Computed values

Calculations on As₂CoMnP₂ (space group P2/m, monoclinic) (periodic 1/1 multilayer) with LDA yield a density of states within about 0.4 eV of the Fermi level of 0.482 states/eV per atom, a spin polarisation near the Fermi level of -27.63 % and a largest spin moment on one atom of 0.491 μB.
Calculations on TiNbRu2 (space group P4/mmm) with PBE yield a density of states within about 0.4 eV of the Fermi level of 0.722 states/eV per atom.
With GLLB-SC, we obtain for cubic O₃SrTi (space group Pm3̄m, cubic) an electron effective mass of 0.74 m_e. Experimentally, O3SrTi (Pm-3m) has an electron mass of 1.8 mₑ (roughly, a density-of-states mass, at light doping, below 9 K, from the electronic specific heat, on Nb-doped single crystals).
Calculations on La₃Pb (space group Pm3̄m, cubic) with r2SCAN yield a volume of 32.8 Å³/atom.
With r2SCAN+D3(BJ)-ATM, we obtain for ordered K₀.₅Li₀.₅Ta₀.₅Nb₀.₅O₃ (space group R3, rhombohedral) (periodic 1/1 multilayer) (remark: doubtful) a hole mass (harmonic mean over directions) of 2.652 m_e.
With LDA, we obtain for Al2AsP (space group R3m) (1 + 1 superlattice) a transverse speed of sound in a polycrystal of 3.755 km/s and an elastic Debye temperature of 448.0 K.
With PBE, we obtain for Cd4S2TeSe (space group I-42m) an electron effective mass of 0.07 m_e.
Calculations on AlCdGaS₄ (space group I4̄, tetragonal) (periodic 1/1 multilayer) with HSE06@PBE yield a calculated band gap of 3.33 eV.
With r2SCAN, we obtain for Cl₆KTeTl (space group R3̄m, rhombohedral) (periodic 2/2 multilayer) (remark: doubtful) an electron effective mass of 0.55 m_e.
With revPBE, we obtain for CoGe₂NiSi₂ (space group P4/mmm, tetragonal) (periodic 2/2 multilayer) a density of states within about 0.4 eV of the Fermi level of 0.298 states/eV per atom.
Calculations on Cu₃Mn₃Sn₂ (space group P3̄m1, trigonal) (periodic 2/2 multilayer) with MACE-MPA-0 (machine-learned potential) yield a bulk modulus of 39 GPa.
With PBEsol, we obtain for ordered ScTa₀.₅Nb₀.₅RuFe (space group P4mm, tetragonal) (periodic 1/1 multilayer) a density of 9.433 g/cm³, a mean distance to the nearest neighbour of 2.648 Å, a lattice constant a of 4.372 Å, a lattice constant c of 6.239 Å, a mean distance from Ta to its 8 nearest neighbours of 2.636 Å and a mean distance from Nb to its 8 nearest neighbours of 2.636 Å.